Crystal, Symmetry, System, Theory, Remark, Result, expt.
ordered Ge₀.₂₅Si₀.₇₅O₂, P3₂21, -, "HSE06, on the structure from r2SCAN, of the electrons alone, at long wavelengths", -, birefringence in HSE06 0.011; refractive index in HSE06 1.565, -
HgMoN₂, P6₃mc, -, r2SCANh, -, density 11.01 g/cm³; energy above competing phases 406 meV/atom, -
(130) Pd₄InGe surface, Pmc2₁, -, DFT-r2SCAN, -, surface energy 1.29 J/m², -
Sr3Ca3Ru4O14, P1, -, DFT-r2SCAN, -, shear modulus 65 GPa; Young's modulus 173 GPa, -
Sc₂SnSb, R3̄m, -, DFT-r2SCAN, -, volume 25.5 Å³ per atom, -
Sc₂SbTe, P6₃/mmc, -, DFT-r2SCAN, -, width of the hyperbolic range of photon energy 0.25 eV; chroma C* 4; lightness L* 65; redness a* 2; yellowness b* -3; least plasma energy over polarisations 2.12 eV, -
Ni₃Al₇, Im3̄m, -, DFT-PBEsol, -, bulk modulus 123 GPa, -
lithium niobite, P6₃/mmc, -, DFT-r2SCAN, -, lattice thermal conductivity in its best direction at 300 K by the Boltzmann equation in r2SCAN 27.52 W/(m K), -
PrYCo₄, F4̄3m, -, DFT-r2SCAN, -, formation energy 0.03 eV per atom, -
CeHf₃O₈, P1, -, DFT-r2SCAN, -, density 9.43 g/cm³; energy above competing phases 56 meV/atom; cohesive energy 7.54 eV/atom, -
MgPd₅, R32, -, DFT-r2SCAN, -, magnetic moment 0.00 μB per atom, -
wurtz-stannite Ag₂CdGeS₄, -, -, r2SCANh, -, magnetic moment 0.00 μB per atom, -
Cu₂CdO₄, I4₁/a, -, r2SCAN+U+rVV10, -, bulk modulus 155 GPa, -
Zr₂TiN₃, Immm, -, DFT-r2SCAN, -, calculated band gap 0.00 eV, -
Ca₂IrPdI, P6̄m2, -, DFT-r2SCAN, -, magnetic moment 0.00 μB per atom, -
B19 AuCd, Pmma, -, DFT-r2SCAN, -, formation energy -0.21 eV per atom, AuCd (phase not stated): formation enthalpy = -9.28 kcal/mol (298.15 K)
PbPr₂S₄, I4̄2d, -, DFT-r2SCAN, -, electron-phonon coupling λ with 0.1 electrons per atom in r2SCAN 1.33; logarithmic mean energy of the phonons that couple with 0.1 electrons per atom in r2SCAN 8.0 meV; superconducting temperature by anisotropic theory with 0.1 electrons per atom in r2SCAN 10.0 K; superconducting temperature with 0.1 electrons per atom in r2SCAN 9.8 K, -
CaHoV₂O₆, Pc, -, "HSE06, on the structure from r2SCAN+U", -, electronic permittivity 5.54, -
La2MnTiO6, P21/c, -, r2SCAN+U, without scattering by spins, lattice thermal conductivity along a at 300 K by the Boltzmann equation in r2SCAN+U 3.73 W/(m K); lattice thermal conductivity along b at 300 K by the Boltzmann equation in r2SCAN+U 2.82 W/(m K); lattice thermal conductivity along c at 300 K by the Boltzmann equation in r2SCAN+U 3.86 W/(m K); lattice thermal conductivity in its best direction at 300 K by the Boltzmann equation in r2SCAN+U 3.87 W/(m K); mean lattice thermal conductivity with one isotope of each element at 300 K by the Boltzmann equation in r2SCAN+U 3.43 W/(m K), -
Sn₂Sb₂Te₅, P3̄m1, -, strained cells' stresses (r2SCAN+rVV10), -, "longitudinal modulus, as AMSET was given it 67 GPa", -
Hf₃C₂N, Immm, -, DFT-r2SCAN, -, formation energy -1.43 eV per atom, -
trirutile magnesium antimonate, -, -, "strained cells' levels (r2SCAN, without spin-orbit coupling)", -, electrons' deformation potential 9.2 eV, -
LiNi4Si, Cmmm, -, DFT-r2SCAN, -, "product of λ and the phonons' mean square energy in r2SCAN, with any correction for spin-orbit coupling 103 meV²; logarithmic mean energy of the phonons that couple in r2SCAN, with any correction for spin-orbit coupling 21.3 meV; depairing current density without defects 0.00 MA/cm²", -
Ru₆Al₅As, Immm, -, DFT-r2SCAN, -, volume 13.3 Å³ per atom, -
Y3Pd2, R-3, (11-20) surface, DFT (LDA), -, work function 3.15 eV, -
Ti₂NbBi, P4₂/mmc, -, "r2SCAN, from the optical spectrum", -, plasma energy of the free electrons 2.99 eV, -
Zn₂GeS₄, I4̄2m, "temperature: 300, mass of: S, mass: 79.0", "Boltzmann equation in r2SCAN+rVV10, with S's mass set to 79", -, "share of the lattice thermal conductivity that is tunnelling between modes at 300 K by the Boltzmann equation in r2SCAN, with one element's mass changed 0.86 %; share of the heat-carrying phonons' scattering that is by four-phonon collisions at 300 K by the Boltzmann equation in r2SCAN, with one element's mass changed 8.8 %; free path beyond which half of the heat is carried at 300 K by the Boltzmann equation in r2SCAN, with one element's mass changed 96.4 nm; lattice thermal conductivity along a at 300 K by the Boltzmann equation in r2SCAN, with one element's mass changed 7.22 W/(m K); lattice thermal conductivity along b at 300 K by the Boltzmann equation in r2SCAN, with one element's mass changed 7.22 W/(m K); lattice thermal conductivity along c at 300 K by the Boltzmann equation in r2SCAN, with one element's mass changed 12.65 W/(m K)", -
beta-gallia, C2/m, "bands: hse06, direction: fastest, kelvin: 300, field: 20, length: 50, mass: 0.4, deformation: 0.66", "ensemble Monte Carlo (on r2SCAN's valleys corrected by HSE06, with an input set by hand)", with an input chosen by hand, mean velocity of electrons over their first 50 nm at 20 kV/cm 0.23 10⁷ cm/s; electron mobility along the field by Monte Carlo 140 cm²/(V s), -
Ba2Ta2O7, Cmcm, -, DFT-HSE06, -, volume 14.8 Å³ per atom, -
Sb₃Te₂Se, P3̄m1, -, G0W0@HSE06 with spin-orbit coupling, -, inversion energy by G0W0 (negative if inverted) -0.41 eV; margin of the class by G0W0 0.41 eV, -
Cr₂UO₆, P3̄1m, -, r2SCAN+U, -, density 7.25 g/cm³; energy above competing phases -17 meV/atom, "Cr2UO6 (phase not stated): density = 7.31 g/cm³ (calculated from X-ray cell, powder X-ray diffraction)"
smirnite (Bi₂O₂(TeO₃)), -, -, r2SCANh, -, static dielectric constant 28.7, "static permittivity = 36 (single crystal, along c, 295 K, AC dielectric measurement)"